First-principles data

GGA-PBEsol run on HfSiC2 (space group R3m, rhombohedral) finished: volume = 13.0 A^3/atom
r²SCAN run on Sc2C (space group R-3m, rhombohedral) finished: volume = 17.7 A^3/atom
r²SCAN run on SnMn2S4 (space group Cmmm, orthorhombic) finished: volume = 20.1 A^3/atom
r²SCAN run on ordered Hf0.5Ti0.5Pd2Al (space group P-6m2, hexagonal) finished: volume = 16.3 A^3/atom
PET-OMAD-S (machine-learned potential) run on Pt3Pd (space group I4/mmm) finished: volume = 14.8 A^3/atom
GGA-PBEsol run on ordered Al0.75In0.25Sb (space group P-43m, cubic) finished: volume = 30.4 A^3/atom
GGA-PBEsol run on ordered In0.6Al0.4Sb0.4As0.6 (space group R3m, rhombohedral), -1% uniaxial strain along [1-100] finished: volume = 28.4 A^3/atom
HSE run on Sn5Si7 (space group Cm) finished: volume = 27.4 A^3/atom
GGA-PBEsol run on ZnBa2F6 (space group P-3m1, trigonal), +0.75% uniaxial strain along [0001] finished: volume = 14.3 A^3/atom
r²SCAN run on Zn2BeCdS4 (space group R3m, rhombohedral) finished: volume = 19.6 A^3/atom
GGA-PBEsol run on Au3Nb (space group P4/nmm, tetragonal) finished: volume = 17.3 A^3/atom
GGA-PBEsol run on Sc2Au4ZnGa (space group P4/mmm) finished: volume = 17.1 A^3/atom
HSE run on Au5Pt (space group Cmmm, orthorhombic) finished: volume = 17.1 A^3/atom
HSE run on AgLaMgCa (space group P4mm, tetragonal) finished: volume = 29.4 A^3/atom
GGA-PBEsol run on TiWSi (space group Pnma) finished: volume = 14.9 A^3/atom
r²SCAN run on MnP-type PtSi, -2% uniaxial strain along [001] finished: volume = 15.0 A^3/atom; vs experimental value: unstrained PtSi (Pnma): volume = 14.79 Å³/atom (diffraction)